{"compound": "Ga8Al4As2BiSb9", "space_group": "Pm", "system": "close pair", "method": "CAM-B3LYP+SOC", "calculated widest gap near the Fermi level [eV]": 1.783, "calculated gap between filled and empty levels [eV]": 1.783}
{"compound": "lanthanum indium oxide", "space_group": "P2₁/m, No. 11", "system": "neutral V_{O} (site 3 of 3), supercell of 30 atoms", "method": "HISS", "calculated widest gap near the Fermi level [eV]": 2.977, "calculated gap between filled and empty levels [eV]": 2.977}
{"compound": "KBa₂BiO", "space_group": "P4/mmm, No. 123", "method": "TASK", "calculated widest gap near the Fermi level [eV]": 1.315, "calculated gap between filled and empty levels [eV]": 1.315}
{"compound": "LiSc₂NbN₄", "space_group": "Fmm2, No. 42", "system": "neutral V_{N} (next to 2 Li, 2 Nb and 2 Sc), supercell of 32 atoms", "method": "HSE", "calculated widest gap near the Fermi level [eV]": 0.859, "calculated gap between filled and empty levels [eV]": 0.000, "net spin moment of the cell [μB]": 1, "largest spin moment on one atom [μB]": 0.035}
{"compound": "orthorhombic MgGeN2", "space_group": "Pna21", "system": "As substituting for Mg, 25% As", "method": "HSE", "calculated widest gap near the Fermi level [eV]": 0.971, "calculated gap between filled and empty levels [eV]": 0.000, "lab value": "MgGeN2 (Pna21): band gap = 4.28 eV (film, optical transmittance)"}
{"compound": "K₂AgAs", "space_group": "Cmcm, No. 63", "system": "Mn_{Ag}, 25% Mn-doped", "method": "SOGGA11", "calculated widest gap near the Fermi level [eV]": 0.380, "calculated gap between filled and empty levels [eV]": 0.254}
{"compound": "ordered Sn₀.₁₂₅Ge₀.₂₅Si₀.₆₂₅", "space_group": "P4̄2m, No. 111", "system": "Sb_{Sn}, 1/4 substitution", "method": "mBEEF", "calculated widest gap near the Fermi level [eV]": 0.502, "calculated gap between filled and empty levels [eV]": 0.000}
{"compound": "SrVSi₂O₇", "space_group": "Cmcm, No. 63", "method": "HSE", "calculated widest gap near the Fermi level [eV]": 4.271, "calculated gap between filled and empty levels [eV]": 4.271, "largest spin moment on one atom [μB]": 0.777}
{"compound": "Mg₂ScNbO₆", "space_group": "R3, No. 146", "system": "S_{O} (site 1 of 2), 1/24 substitution", "method": "MS0", "calculated widest gap near the Fermi level [eV]": 3.204, "calculated gap between filled and empty levels [eV]": 3.204}
{"compound": "WAlO₄", "space_group": "C2/m, No. 12", "system": "P_{O} (site 1 of 3), 12.5% P-doped", "method": "HSE", "remark": "doubtful", "calculated widest gap near the Fermi level [eV]": 0.862}
{"compound": "polar orthorhombic zirconium oxide", "method": "GGA-PBEsol", "calculated widest gap near the Fermi level [eV]": 3.842, "calculated gap between filled and empty levels [eV]": 3.842, "lab value": "ZrO2 (phase not stated): band gap = 5.8 eV"}
{"compound": "Ge₆STe₅", "space_group": "P1, No. 1", "method": "HSE", "calculated widest gap near the Fermi level [eV]": 0.592, "calculated gap between filled and empty levels [eV]": 0.592}
{"compound": "In₄Al₇GeP₁₂", "space_group": "P1, No. 1", "system": "dopants far apart", "method": "HSE", "calculated widest gap near the Fermi level [eV]": 1.243, "calculated gap between filled and empty levels [eV]": 0.678}
{"compound": "Cd₂Zn₆S₅Se₃", "space_group": "P3m1, No. 156", "system": "neutral Znᵢ, supercell of 48 atoms", "method": "MN12-SX", "remark": "doubtful: the cells may differ in a second way, such as a distortion that only some of them made, so their differences needn't come from the stated change", "calculated widest gap near the Fermi level [eV]": 1.661, "calculated gap between filled and empty levels [eV]": 0.110}
{"compound": "InGa₇P₂As₆", "space_group": "Cmm2, No. 35", "system": "neutral In_{Ga} (site 1 of 5), supercell of 32 atoms", "method": "mBEEF", "calculated widest gap near the Fermi level [eV]": 1.011, "calculated gap between filled and empty levels [eV]": 1.011}
{"compound": "α-molybdic oxide", "space_group": "Pnma, No. 62", "system": "Ge_{Mo}, 12.5% Ge-doped", "method": "r2SCAN+rVV10", "calculated widest gap near the Fermi level [eV]": 0.380, "calculated gap between filled and empty levels [eV]": 0.380, "lab value": "undoped MoO3 (orthorhombic layered, Pnma): band gap = 3.0 eV"}
{"compound": "ScIn₄GaN₆", "space_group": "P3, No. 143", "system": "neutral V_{In} (site 1 of 2), supercell of 36 atoms", "method": "HSE", "calculated widest gap near the Fermi level [eV]": 1.214, "calculated gap between filled and empty levels [eV]": 1.214, "net spin moment of the cell [μB]": 3, "largest spin moment on one atom [μB]": 0.752}
{"compound": "MgZn₆O₇", "space_group": "Cm, No. 8", "method": "evGW0@PBEsol", "calculated widest gap near the Fermi level [eV]": 2.609, "calculated gap between filled and empty levels [eV]": 2.609}
{"compound": "K₄GaBr₅", "space_group": "I4, No. 79", "method": "HSE", "calculated widest gap near the Fermi level [eV]": 4.332, "calculated gap between filled and empty levels [eV]": 4.332}
{"compound": "SnZnSSe", "system": "Br_{Se} in a sheet, 11.1% Br-doped", "method": "GGA-PBEsol", "calculated widest gap near the Fermi level [eV]": 1.222, "calculated gap between filled and empty levels [eV]": 0.000}
{"compound": "Cu2SiS3", "space_group": "Fdd2", "method": "vdW-DF2", "calculated widest gap near the Fermi level [eV]": 0.956, "calculated gap between filled and empty levels [eV]": 0.956, "lab value": "Cu2SiS3 (phase not stated): band gap = 2.56 eV"}
{"compound": "TeOF₂", "space_group": "Pca2₁, No. 29", "system": "N_{O}, 12.5% N-doped", "method": "rVV10", "calculated widest gap near the Fermi level [eV]": 1.992, "calculated gap between filled and empty levels [eV]": 0.705}
{"compound": "MgCd3SeTe3", "space_group": "R3m", "system": "neutral Te vacancy (site 3 of 3), 32-atom cell", "method": "evGW@r2SCAN", "calculated widest gap near the Fermi level [eV]": 1.506, "calculated gap between filled and empty levels [eV]": 1.506}
{"compound": "M'-type gadolinium orthotantalate", "system": "Sn_{Ta}, 1/4 substitution", "method": "HSE", "calculated widest gap near the Fermi level [eV]": 5.010, "calculated gap between filled and empty levels [eV]": 0.224, "net spin moment of the cell [μB]": 27, "largest spin moment on one atom [μB]": 6.848}
{"compound": "Sr₂Sb₂O₂S₃", "space_group": "C2/m, No. 12", "method": "TASK", "calculated widest gap near the Fermi level [eV]": 1.825, "calculated gap between filled and empty levels [eV]": 1.825, "lab value": "Sr2Sb2O2S3 (P21/c): band gap = 2.44 eV (powder, diffuse reflectance)"}
{"compound": "GeBi₄Te₇", "space_group": "P3̄m1, No. 164", "system": "Sr_{Bi} (site 2 of 2), 1/16 substitution", "method": "rVV10", "calculated widest gap near the Fermi level [eV]": 0.476, "calculated gap between filled and empty levels [eV]": 0.000, "lab value": "undoped GeBi4Te7 (P-3m1): band gap = 0.22 eV (0 K, intrinsic conductivity against temperature)"}
{"compound": "HfSnTe4", "space_group": "Cmc21", "system": "neutral Xe interstitial, 36-atom cell", "method": "HSE06+D3(BJ)", "calculated widest gap near the Fermi level [eV]": 0.746, "calculated gap between filled and empty levels [eV]": 0.746}
{"compound": "CaP2O4H4", "space_group": "C2/c", "method": "HSE06+D3(BJ)", "calculated widest gap near the Fermi level [eV]": 7.104, "calculated gap between filled and empty levels [eV]": 7.104}
{"compound": "SiO2", "space_group": "I-42d", "system": "Au substituting for Si, 1 in 16", "method": "HSE", "calculated widest gap near the Fermi level [eV]": 2.879, "calculated gap between filled and empty levels [eV]": 0.975, "net spin moment of the cell [μB]": 1, "largest spin moment on one atom [μB]": 0.265, "lab value": "undoped SiO2 (phase not stated): band gap = 9.0 eV (indirect)"}
{"compound": "sodium hexafluorostannate(IV)", "space_group": "P3̄1m, No. 162", "system": "Hg_{Na}, 1/6 substitution", "method": "DSH", "calculated widest gap near the Fermi level [eV]": 5.291, "calculated gap between filled and empty levels [eV]": 3.669, "net spin moment of the cell [μB]": 1, "largest spin moment on one atom [μB]": 0.393}
{"compound": "PbBi₂Po₄", "space_group": "R3̄m, No. 166", "system": "neutral Pb_{Bi}, supercell of 28 atoms", "method": "OFR2", "calculated widest gap near the Fermi level [eV]": 0.202, "calculated gap between filled and empty levels [eV]": 0.000}
{"compound": "LaTl₂P₂S₇", "space_group": "C2/m, No. 12", "method": "LAK", "calculated widest gap near the Fermi level [eV]": 2.700, "calculated gap between filled and empty levels [eV]": 2.700}